compound & symmetry & system & measured & method & result \\
\hline
byströmite (magnesium antimonate) & - & - & - & DFT (PBE) & net magnetization 0.0 Bohr magnetons per atom \\
BiAu$_{3}$F$_{6}$ & Im$\bar{3}$m, cubic & - & - & r2SCAN meta-GGA & heat of formation -1.2 eV per atom \\
calcium tetrafluoroborate & P2$_{1}$, monoclinic & - & - & r2SCAN meta-GGA & heat of formation -3.4 eV per atom \\
Cs4CuO4 & C2/m & - & - & DFT (PBE) & calculated electronic band gap 0.2 eV \\
K2Hg2MnS4 & C2/c & - & - & r2SCAN meta-GGA & mass density 4.76 g/cm^3; E$_{compound}$ − E$_{competing}$ phases 16 meV per atom; atomisation energy per atom 2.85 eV per atom \\
Fe2O(AsO4) & Pnma & - & - & r²SCAN+U & mass density 4.55 g/cm^3; E$_{compound}$ − E$_{competing}$ phases 19 meV per atom \\
CaH(BH$_{4}$) & Pmn2$_{1}$, orthorhombic & - & - & HSE06 hybrid DFT & calculated electronic band gap 4.8 eV \\
Cu$_{2}$CoMnS$_{4}$ & I$\bar{4}$2m, tetragonal & - & - & r2SCAN meta-GGA & mass density 4.23 g/cm^3; atomisation energy per atom 3.98 eV per atom; electronic DOS g(E$_{F}$) 0.447 per eV per atom \\
Zr$_{5}$N$_{4}$Se$_{4}$ & P2/m, monoclinic & - & - & r2SCAN meta-GGA & net magnetization 0.0 Bohr magnetons per atom \\
tetragonal YOCl & P4/nmm & - & - & r2SCAN meta-GGA & net magnetization 0.0 Bohr magnetons per atom \\
Cu$_{2}$ZnTcO$_{6}$ & P1, triclinic & - & - & r2SCAN meta-GGA & calculated minimum vertical gap between the valence and conduction bands 0.12 eV \\
NaLi(N$_{3}$)$_{2}$ & C2/m, monoclinic & compare: mixture & - & DFT (PBEsol) & V$_{0}$ (PBEsol) 12.35 A^3/atom; PBEsol formation enthalpy ΔH$_{f}$ at 0 K -0.164 eV per atom \\
Mg6Sn2Si & Immm & - & - & r2SCAN meta-GGA & K$_{0}$ 50 GPa \\
KTaSe$_{3}$ & P2$_{1}$/c, monoclinic & - & - & r2SCAN meta-GGA & mass density 5.29 g/cm^3; E$_{compound}$ − E$_{competing}$ phases -17 meV per atom; atomisation energy per atom 4.39 eV per atom \\
Bi2O2S & Pnnm & - & - & r²SCAN+rVV10 & mass density 9.09 g/cm^3; E$_{compound}$ − E$_{competing}$ phases -45 meV per atom; atomisation energy per atom 3.89 eV per atom \\
Pb$_{2}$Ni$_{5}$O$_{12}$ & P2/m, monoclinic & - & - & r²SCAN+rVV10 & heat of formation -0.9 eV per atom \\
Na3As-type sodium antimonide & - & - & formation enthalpy = -212.5 kJ/mol (solution calorimetry in 1 M HCl) & r2SCAN meta-GGA & heat of formation -0.6 eV per atom \\
Li8Bi2O7 & Cm & - & - & DFT (PBEsol) & mass density 4.80 g/cm^3 \\
MnBF$_{6}$ & P2$_{1}$/m, monoclinic & - & - & a learned potential, on a structure that the potential relaxed and DFT didn't & volume after relaxation with a machine-learning interatomic potential instead of DFT 12.87 A^3/atom; MLIP formation energy (MLIP-relaxed structure, no DFT relaxation) -2.769 eV per atom; ΔE$_{MLIP}$ vs. competing phases (MLIP-relaxed, not DFT-relaxed) 98 meV per atom \\
LiF & Pm-3n & - & LiF (Fm-3m): formation enthalpy = -616 kJ/mol (298 K) & HSE06 hybrid DFT & heat of formation -3.0 eV per atom \\
LaCu$_{3}$Hf$_{4}$O$_{12}$ & Im$\bar{3}$, cubic & - & - & r2SCAN meta-GGA & mass density 8.65 g/cm^3; E$_{compound}$ − E$_{competing}$ phases 85 meV per atom; atomisation energy per atom 6.63 eV per atom; electronic DOS g(E$_{F}$) 0.43 per eV per atom \\
ErIrPtSi$_{2}$ & P4/nmm, tetragonal & - & - & DFT (PBE) & mass density 11.91 g/cm^3; electronic DOS g(E$_{F}$) 0.52 per eV per atom \\
NaMn2AlTe4 & I-42m & - & - & r²SCAN+rVV10 & calculated minimum vertical gap between the valence and conduction bands 2.44 eV \\
CsFeF$_{3}$ & P4/mmm, tetragonal & - & CsFeF3 (6H hexagonal perovskite, P63/mmc): saturation moment per atom = 0.262 μB (4.2 K) & r2SCAN meta-GGA & largest site-resolved magnetic moment 3.44 μ_B; magnetisation μ$_{0M}$ 0.00 T; ferromagnetic stabilization energy relative to the lowest competing magnetic order -55 meV per magnetic atom \\
K$_{2}$MgCrCl$_{6}$ & I4/mmm, tetragonal & - & - & r²SCAN+U+rVV10 & mass density 2.50 g/cm^3 \\
Fr$_{2}$RbCdF$_{5}$ & P4/mmm, tetragonal & - & - & r2SCAN meta-GGA & net magnetization 0.0 Bohr magnetons per atom \\
Si4BiAs3 & P-3m1 & - & - & r²SCAN+rVV10 & heat of formation 0.0 eV per atom \\
TlAlCrF$_{7}$ & Cmcm, orthorhombic & - & - & r²SCAN+rVV10 & shear modulus 35 GPa; Young's modulus E 87 GPa \\
Li2Pd5F12 & C2/m & - & - & r2SCAN meta-GGA & mass density 5.23 g/cm^3; E$_{compound}$ − E$_{competing}$ phases 34 meV per atom; atomisation energy per atom 3.55 eV per atom \\
NiAs-type titanium monoantimonide & P6$_{3}$/mmc, hexagonal & - & - & PBEsol+DMFT at 600 K with a fixed double counting, paramagnetic & effective mass enhancement from dynamical mean-field theory 1.3; linear specific-heat coefficient γ (DMFT, per f.u.) 6.6 mJ/(mol K²); largest single-axis instantaneous local moment from dynamical mean-field theory 1.66 μ_B; largest long-lived local moment along one axis in paramagnetic DMFT 0.3 μ_B \\
Mn$_{12}$F$_{23}$ & Pmm2, orthorhombic & - & - & r²SCAN+U+rVV10 & cell volume per atom 13 A^3/atom \\
RbKCrBr4 & P21 & - & - & r²SCAN+rVV10 & cell volume per atom 33 A^3/atom \\